Within r2SCAN meta-GGA, Nb$_{5}$CuAl$_{4}$ (P4/mmm) (+0.8% biaxial strain in the (110) plane) is found to have a volume of 16.3 Å³ per atom.
Ti$_{3}$B$_{2}$O (C2/c) was studied in DFT (PBEsol), where its volume equals 10.5 Å³ per atom.
BN (Fmm2) (+3% shear strain between [100] and [010]) was studied in GFN1-xTB (tight binding), where its energy relative to the unstrained cell equals 0.018 meV/atom and its shear stress equals 0.019 GPa.
Within DFT (PBEsol), Ga$_{5}$PAs$_{4}$ (Imm2) (-1.5% biaxial strain in the (001) plane) is found to have a calculated smallest direct gap of 0.727 eV. When unstrained Ga5PAs4 (alloy, F-43m) is measured, the band gap is 1.62 eV (300 K).
MgCd$_{2}$Zn$_{4}$Te$_{7}$ (R3m) (+1.5% biaxial strain in the (0001) plane, other dimensions held) was studied in r2SCAN meta-GGA, where its mean distance to the nearest neighbour equals 2.706 Å, its shortest distance from Te to its first shell of neighbours equals 2.657 Å and its longest distance from Te to its first shell of neighbours equals 2.846 Å.
AlB$_{4}$N$_{5}$ (I$\bar{4}$m2) (-1.5% biaxial strain in the (100) plane) was studied in r2SCAN meta-GGA, where its hole mass (harmonic mean over directions) equals 0.927 m_e, its energy relative to the unstrained cell equals 9.059 meV/atom and its mean in-plane stress, positive in tension equals -14.23 GPa.
Within SOGGA, AgCuAl2S4 (I-42m) (at 20 GPa) is found to have a calculated smallest direct gap of 2.033 eV.
Within PBEsol+D3, Cu$_{2}$GeAs$_{2}$ (I$\bar{4}$2d) is found to have a calculated band gap of 0.00 eV.
Within PET-OMAD-S (machine-learned potential), YAsTe (Pnma) is found to have a volume of 24.3 Å³ per atom.
Rb$_{2}$CuCl$_{3}$ (I4/mmm) was studied in DFT (PBEsol), where its mean electron mass equals 0.43 electron masses.
Within r2SCAN meta-GGA, MgBeZn2Se4 (Ama2) is found to have a mean electron mass of 0.17 electron masses.
MoCo$_{3}$B$_{2}$ (P6/mmm) (on the lattice of NbCo3B2) was studied in DFT (PBEsol), where its largest spin moment on one atom equals 0.000 μB.
Within r2SCAN meta-GGA, monoclinic Pt$_{3}$Si (-1.5% biaxial strain in the (001) plane) is found to have a volume of 14.7 Å³ per atom.
Within revTPSS, an ultrathin sheet of Ge$_{2}$Bi$_{2}$S$_{5}$ (on the lattice of Ge2Bi2Se5) is found to have a calculated band gap of 0.35 eV.
Within HSE06 hybrid DFT, Sr$_{2}$ZnO$_{3}$ (P$\bar{3}$m1) is found to have an energy of formation of -2.21 eV per atom.
Within TASK, CsAgPdSe$_{2}$ (Imm2) is found to have a hole mass (harmonic mean over directions) of 0.941 m_e.
Within r2SCAN meta-GGA, BaLaNO (R3m) (-2.4% biaxial strain in the (0001) plane) is found to have a calculated smallest direct gap of 1.063 eV.
Ba$_{3}$NiRu$_{2}$Ir$_{3}$As$_{6}$ (F222) (-1.2% biaxial strain in the (100) plane) was studied in HSE06 hybrid DFT, where its volume equals 20.8 Å³ per atom.
Within DFT-LDA, Ta$_{7}$In (Cmmm) (at 3 GPa) is found to have a density of states within about 0.2 eV of the Fermi level of 0.784 states/eV per atom.
VWMoSe$_{6}$ (P3m1) was studied in r2SCAN+rVV10, where its density equals 7.206 g/cm³, its mean distance to the nearest neighbour equals 2.515 Å, its lattice constant a equals 3.314 Å, its lattice constant c equals 19.49 Å and its mean distance from the V site to its 6 nearest neighbours equals 2.485 Å.
TaNb$_{2}$Si$_{6}$ (I2$_{1}$2$_{1}$2$_{1}$) (I212121 order with 67% unlike pairs) was studied in r2SCAN meta-GGA, where its density equals 6.808 g/cm³, its mean distance to the nearest neighbour equals 2.571 Å, its lattice constant a equals 4.788 Å, its lattice constant b equals 8.297 Å and its lattice constant c equals 13.15 Å.
Within TM, TiCo$_{2}$Al (Fm$\bar{3}$m) (on the lattice of TiPt2Al) is found to have a calculated band gap of 0.00 eV.
CdAl2O4 (P-42m) was studied in PBEsol+D3 (remark: doubtful: it includes the strain energy of another functional's geometry), where its energy of formation equals -2.37 eV per atom. As measured, CdAl2O4 (phase not stated) has a formation enthalpy of -1919 kJ/mol, or -2.8413 eV/atom (298 K).
Sr$_{2}$MgI$_{6}$ (C2/m) was studied in rev-vdW-DF2, where its volume equals 41.7 Å³ per atom.